Simulation summary

## MoTa₄S₈ (P-3m1)
optB88-vdW results
calculated band gap: 0.00 eV

## CdKCO₃F (P-6m2)
DFT (r2SCAN) results
calculated band gap: 2.68 eV
observed: optical gap = 5.11 eV (powder, diffuse reflectance)

## SnHfO₄ (P2/c), (010) biaxial strain, ε = -2.4%
DFT (PBE) results
calculated band gap: 3.27 eV

## Al₂NaKTe₄ (I422), uniaxial strain ∥ [001]: -1.5%
PBE0@PBE results
calculated band gap: 2.86 eV

## SnPbO₂, ultrathin sheet
hybrid DFT (HSE06) results
calculated band gap: 3.28 eV

## Cu₂Sn₃CdO₆ (P4mm), (001) biaxial strain, ε = -1.5%
PBE+D3 results
calculated band gap: 0.00 eV

## NiCoLa₂ (R3m), at 2 GPa
TPSS results
calculated band gap: 0.00 eV

## Hf₂GeTiO₈ (P-42m)
DFT (PBE) results
calculated band gap: 2.85 eV

## L12 Pt₃Y (Pm-3m)
r²SCAN+SOC results
calculated band gap: 0.00 eV

## vanadium(III) oxide chloride (Pmmn), (001) biaxial strain, ε = +2.25%
rev-vdW-DF2 results
calculated band gap: 0.00 eV
observed: unstrained VOCl (orthorhombic layered oxyhalide (FeOCl type), Pmmn): band gap = 2.0 eV (optical absorption)

## Al4Se3S (P3m1)
PBEsol+D3 results
calculated band gap: 1.11 eV

## SnHf₃O₈ (P-1)
HSE06@PBE results
calculated band gap: 5.69 eV

## B2 NiAl (Pm-3m), +1.6% biaxial strain in the (111) plane
DFT (LDA) results
calculated band gap: 0.00 eV
observed: unstrained NiAl (CsCl structure, Pm-3m): band gap = 0 eV (metallic, no gap)

## Sb2Se2Te (R-3m), +2% biaxial strain in the (0001) plane, other dimensions held
hybrid DFT (HSE06) results
calculated band gap: 0.48 eV

## GeSi₄ (Cm), (100) biaxial strain, ε = +1%
DFT (PBE) results
calculated band gap: 0.49 eV
observed: Si0.8Ge0.2 (alloy, amorphous): optical gap = 1.62 eV (film, hydrogenated (a-Si1-xGex:H), glow discharge)

## NaCl-type caesium bromide, (001) biaxial strain, ε = -3%
DFT (PBEsol) results
calculated band gap: 4.24 eV
observed: unstrained CsBr (CsCl type, Pm-3m): band gap = 7.3 eV (mostly low-temperature values)